orthorhombic VTiHf$_2$N$_4$ in Cmmm, orthorhombic (+2% equibiaxial strain in (001)) was studied in SCAN (remark: doubtful), where its calculated bandgap energy equals 0.00 eV. NbWO4 in Cmmm was studied in WC, where its density of electronic states g(E) within roughly 0.2 eV on either side of the Fermi level equals 0.473 states/eV per atom. orthorhombic AlGa$_4$As$_4$Sb in Imm2, orthorhombic (-1.2% [001] uniaxial strain) was studied in GFN1-xTB (tight binding), where its elastic strain energy equals 0.495 meV per atom and its σ (uniaxial, tension positive) equals -0.541 GPa. Experiment gives unstrained BaTiO3 (P4mm) a density of 5.9 g/cm³. Experiment gives unstrained BaTiO3 (ferroelectric tetragonal perovskite, P4mm) a = 3.992, c = 4.036 Å (300 K). tetragonal BaTiO3 in P4mm (+1.2% uniaxial strain along [001]) was studied in PBE, where its cell length a equals 3.986 Å, its unit-cell edge length c equals 4.278 Å, its mass density equals 5.696 g cm⁻³, its average nearest-neighbor distance equals 2.090 Å, its minimum first-shell coordination distance d$_{min}$ of Ti equals 1.810 Å and its maximum distance from Ti to its first-shell neighbors equals 2.005 Å. tetragonal Ti$_3$SrBa$_2$O$_9$ in P4mm, tetragonal (+1.5% equibiaxial strain in (100)) was studied in PBE, where its calculated bandgap energy equals 1.78 eV. Within PBEsol, orthorhombic FeMoP in Pnma, orthorhombic is found to have a cell length a of 5.842 Å, a unit-cell parameter b of 3.638 Å, a unit-cell edge length c of 6.660 Å, a mass density of 8.577 g cm⁻³, an average nearest-neighbor distance of 2.273 Å and a minimum first-shell coordination distance d$_{min}$ of P of 2.200 Å. Within PET-OMat-S (machine-learned potential), orthorhombic Nb$_2$Zr$_2$HfN$_5$ in Immm, orthorhombic (remark: without LO-TO splitting) is found to have a highest Γ-point phonon frequency of 532 cm^-1. Within r2SCAN, monoclinic VAlSr$_4$O$_8$ in C2/m, monoclinic is found to have an average volume per atom of 12.9 Å3/atom. Pb2RuSnO6 in P4/mmm was studied in PBE, where its formation enthalpy equals -1.12 eV atom⁻¹. NbVO5 in Cm (+0.8% biaxial strain in the (001) plane) was studied in PBEsol, where its cell length a equals 12.40 Å, its unit-cell parameter b equals 3.730 Å, its unit-cell edge length c equals 3.952 Å, its mass density equals 4.068 g cm⁻³, its average nearest-neighbor distance equals 1.775 Å and its minimum first-shell coordination distance d$_{min}$ of Nb equals 1.790 Å. Within PBEsol, rhombohedral NiRuNb$_2$Si$_2$ in R$\bar{3}$m, rhombohedral is found to have an average volume per atom of 16.1 Å3/atom. Within Stillinger-Weber (force field), trigonal Cd$_3$S$_2$Se in P3m1, trigonal (-1% equibiaxial strain in (0001)) is found to have a lowest q = 0 optical phonon frequency ν$_{opt}$ (minus sign if imaginary) of 70.48 cm^-1. orthorhombic Al$_2$ScYN$_4$ in Pmm2, orthorhombic (-4.5% axial strain along [100] at fixed cross-section) was studied in HSE06, where its calculated bandgap energy equals 1.63 eV. Experimentally, SiC (6H, P63mc) has an electron mass of 0.61 m_e. 19H-SiC was studied in GFN1-xTB (tight binding), where its effective mass of electrons equals 0.62 m₀. rhombohedral SnMgLi$_2$Ge$_2$ in R3m, rhombohedral (-0.8% equibiaxial strain in (0001)) was studied in PBE, where its average volume per atom equals 21.2 Å3/atom. Within PET-OMAD-S (machine-learned potential), CuPt-ordered GaInP$_2$ in R3m, rhombohedral (+2% equibiaxial strain in (0001)) is found to have an elastic strain energy of 8.077 meV per atom and a half-trace of the in-plane stress tensor (compression negative) of 2.759 GPa. Within r2SCAN, cristobalite-like BPO$_4$ (-1.5% [110] uniaxial strain) (remark: without LO-TO splitting) is found to have a highest Γ-point phonon frequency of 1125 cm^-1. Within rSCAN, trigonal WTaZrC3 in P-3m1, #164 is found to have a density of electronic states g(E) within roughly 0.4 eV on either side of the Fermi level of 0.308 states/eV per atom. When PbSe (Fm-3m) is measured, the shear modulus is 25.3 GPa (rock salt, ultrasonic sound velocity), the Young's modulus is 65.2 GPa (rock salt, ultrasonic sound velocity), the C11 is 123.7 GPa (rock salt, 298 K), the C12 is 19.8 GPa (rock salt, 195.8 K) and the C44 is 15.91 GPa (298 K). Within PBE, rock-salt PbSe in Fm-3m is found to have a polycrystalline shear modulus in the Voigt-Reuss-Hill approximation of 27.33 GPa, a polycrystalline Young's modulus (Hill) of 68.66 GPa, an elastic stiffness constant C$_{11}$ of 116.0 GPa, an elastic stiffness constant C$_{12}$ of 12.44 GPa and an elastic stiffness constant C$_{44}$ of 17.30 GPa. Within PBEsol, orthorhombic CuCsO$_2$ in Cmcm, orthorhombic (-1.5% equibiaxial strain in (001)) is found to have an elastic strain energy of 2.423 meV per atom and a half-trace of the in-plane stress tensor (compression negative) of -1.051 GPa. Within LDA, monoclinic In$_2$Ag$_2$SSe$_3$ in C2, monoclinic (-1.5% [100] uniaxial strain) is found to have an elastic strain energy of 0.647 meV per atom and a σ (uniaxial, tension positive) of -0.515 GPa. monoclinic Fe$_2$CdSr$_3$O$_6$ in C2/m, monoclinic (+1.6% equibiaxial strain in (100)) was studied in PW91, where its average volume per atom equals 14.8 Å3/atom. tetragonal InYN$_2$ in P4/mmm, tetragonal (+1% [110] uniaxial strain) was studied in PBE, where its elastic strain energy equals 0.824 meV per atom and its σ (uniaxial, tension positive) equals 2.097 GPa. Ag4SSe in Amm2 was studied in HSE03, where its calculated bandgap energy equals 1.22 eV. Experiment gives Al2La (Fd-3m) a Debye temperature of 352 K (calorimetric, low-temperature heat capacity). cubic Laves phase Al$_2$La in Fd$\bar{3}$m, cubic was studied in PET-OMAD-S (machine-learned potential), where its polycrystalline longitudinal elastic wave velocity v$_l$ equals 4.575 km s⁻¹, its aggregate shear-wave velocity V$_S$ equals 2.525 km s⁻¹ and its θ$_D$ from elastic constants equals 301.1 K. monoclinic CuAsBr$_4$ in C2/m, monoclinic was studied in MACE-MPA-0+D3(BJ) (machine-learned potential), where its formation enthalpy equals -0.58 eV atom⁻¹. Within MACE-MPA-0 (machine-learned potential), hexagonal AlV$_3$C$_2$ in P6$_3$/mmc, hexagonal (remark: without LO-TO splitting) is found to have a highest Γ-point phonon frequency of 599 cm^-1. Within PET-MAD-S 1.6 (machine-learned potential), melilite-type MgSr$_2$Ge$_2$O$_7$ (+1% [001] uniaxial strain) is found to have an elastic strain energy of 0.506 meV per atom and a σ (uniaxial, tension positive) of 1.112 GPa. Measurements on Ru (P63/mmc) find a volume of 13.55 Å³/atom (diffraction). hcp Ru in P6$_3$/mmc, hexagonal was studied in PET-OMat-S (machine-learned potential), where its average volume per atom equals 13.8 Å3/atom. Within PBEsol, GdRh3B in Pm-3m (+1.5% shear strain between [110] and [001]) is found to have a density of electronic states g(E) within roughly 0.2 eV on either side of the Fermi level of 0.689 states/eV per atom, a spin polarisation near the Fermi level of 0.06 %, a largest atomic spin magnetic moment of 6.806 μB, an elastic strain energy of 0.719 meV per atom and a σ$_{shear}$ of 1.061 GPa. tetragonal Ti$_2$SrBaO$_6$ in P4/mmm, tetragonal (-0.75% equibiaxial strain in (001)) was studied in LDA, where its effective mass of electrons equals 0.52 m₀. tetragonal CoIrBi$_2$O$_6$ in P4mm, tetragonal was studied in BLYP, where its density of electronic states g(E) within roughly 0.2 eV on either side of the Fermi level equals 0.526 states/eV per atom, its spin polarisation near the Fermi level equals -43.94 % and its largest atomic spin magnetic moment equals 1.040 μB.